SevenNet-0 (machine-learned potential) predicts that SnSi₂Ge₃ (I4̄m2) has an elastic tensor component C44 of 18.43 GPa.

MACE-MPA-0 (machine-learned potential) predicts that Sr₂SnPbO₆ (Fm3̄m) has a K0 of 129 GPa.

MACE-MPA-0 (machine-learned potential) predicts that a (112̄0)-oriented ordered Al₀.₅In₀.₅N surface (R3̄m) (7.6 Å thick film) has an E_surf of 1.52 J/m^2.

r²SCAN predicts that the (10-10) surface of wurtzite GaP (P63mc) (10.0 Å film) has a theoretical electronic band gap of 1.67 eV. When GaP (P63mc) is measured, the band gap is 2.19 eV (nanostructure, film, 10 K, photoluminescence excitation).

PBE gives a (110)-oriented LiMg₂Ag surface (Fm3̄m) (7.1 Å thick film) an electronic DOS in a window of about ±0.2 eV centered on the Fermi energy of 0.530 states/eV per atom.

PBE predicts that Ti2SiGe (C2/m) has a minimum atomic pair distance r_min of 2.614 angstrom.

PBEsol gives a neutral vacant W site in WMo₂C₃ (P6̄m2) (24-atom cell, μi = μi(pure element)) a ΔEf of 6.33 eV.

PBE+rVV10L gives the (0001) surface of NbGe2 (P6222) (6.8 Å film) a work function of 4.30 eV.

PBE predicts that a (112̄0)-oriented ferroelectric lithium niobate surface (7.7 Å thick film) has an electron affinity of 4.16 eV. When LiNbO3 (R3c) is measured, the electron affinity is 1.5 eV.

PBE gives a (100)-oriented ordered Ga₀.₂Al₀.₈As surface (I4̄) (13.5 Å thick film) (remark: doubtful: it includes the strain energy of another functional's geometry) an E_surf of 1.18 J/m^2.

PET-OMAD-S (machine-learned potential) predicts that a neutral vacant N site (next to 2 Mo and 4 W) in ordered W₀.₅Mo₀.₅N (Pmm2) (32-atom cell, μi = μi(pure element)) has a ΔEf of 0.85 eV.

PBEsol predicts that the (001) surface of MnP-type NiSi (Pnma) (8.3 Å film) has a mean NN distance of 2.251 angstrom, a geometric slab thickness excluding atomic radii of 6.710 angstrom and a minimum atomic pair distance r_min of 2.211 angstrom.

rev-vdW-DF2 predicts that a sheet of 3R-Nb₂CS₂ (thickness 1 layer) has a cleaving energy of 0.40 J/m^2.

LDA predicts that Sb substituting for Si (site 2 of 5) in Ge3Si5 (R3m) (1 in 20) has a theoretical energy gap between occupied and unoccupied states of 0.000 eV.

PET-OMat-S (machine-learned potential) gives SrNi₂Ge₂ (I4/mmm) a formation energy of -0.51 eV/atom.

PBE+rVV10L gives the (11-20) surface of CoCu (R-3m) (5.0 Å film) an electronic DOS in a window of about ±0.2 eV centered on the Fermi energy of 1.071 states/eV per atom, a spin polarization near EF of -62.14 % and a largest atomic spin magnetic moment of 1.868 Bohr magnetons.

LDA predicts that a sheet of β-gallium(II) sulfide (P6₃/mmc) (3L) has a hole effective mass (harmonic mean over directions) of 5.372 m_e.

r²SCAN gives LaYB₆C₆ (R3m) an electronic DOS in a window of about ±0.4 eV centered on the Fermi energy of 0.166 states/eV per atom.

PBEsol predicts that Sc4InN5 (C2/m) has a minimum atomic pair distance r_min of 2.190 angstrom.

PBE predicts that a Hf atom occupying a Fe lattice site in a sheet of ferric chloride (on 1 of 8 sublattice sites) has a work function of 6.46 eV.

PBEsol gives Fe₂CoO₃ (I4/mmm) a volume per atom of 9.5 Å³ per atom.

r²SCAN+rVV10 predicts that a (101̄0)-oriented Re₃Co surface (P6₃/mmc) (13.8 Å thick film) has an electronic DOS in a window of about ±0.2 eV centered on the Fermi energy of 0.897 states/eV per atom.

LDA predicts that a sheet of ordered W₀.₅Mo₀.₅O₃ (Pm) (thickness 1 layer) (remark: doubtful) has an E_vac − E_VBM of 9.06 eV.

EAM (force field) predicts that FeCoNi (I4mm) has a volume per atom of 11.2 Å³ per atom.

PBEsol predicts that a (110) film of FePt (about 8 Å thick, with Mn for the outermost Fe) has a work function of 4.84 eV.

LDA predicts that a Nb atom occupying a Zr lattice site in ordered Zr₀.₅Ti₀.₅N (R3̄m) (on 1 of 7 sublattice sites) has an electronic DOS in a window of about ±0.4 eV centered on the Fermi energy of 0.383 states/eV per atom.

PBE+D3(BJ) predicts that the (11-20) surface of PbSiGe2 (R3m) (4.2 Å film) has an electron affinity of 4.24 eV.

rVV10 predicts that a (001)-oriented FeSi-type cobalt monosilicide surface (4.4 Å thick film) has a work function of 4.79 eV. Measurements on CoSi (P213) find a work function of 4.87 eV (polycrystal).

PBE predicts that a (010)-oriented AuCuSn₂ surface (Imm2) (10.5 Å thick film) has an electronic DOS in a window of about ±0.2 eV centered on the Fermi energy of 0.559 states/eV per atom.

PW91 predicts that a Sb atom occupying a S lattice site in ordered SnS₀.₄Se₀.₆ (C2/m) (on 1 of 6 sublattice sites) has a substitutional energy of 1.32 eV.

PBE gives TiSiC₂ (P3m1) a formation energy of -0.16 eV/atom.

optB88-vdW gives a neutral vacant Se site (6-fold site) in Sb₂Se₂Te (R3m) (35-atom cell, μi = μi(pure element)) (remark: doubtful: it includes the strain energy of another functional's geometry) a ΔEf of 1.43 eV.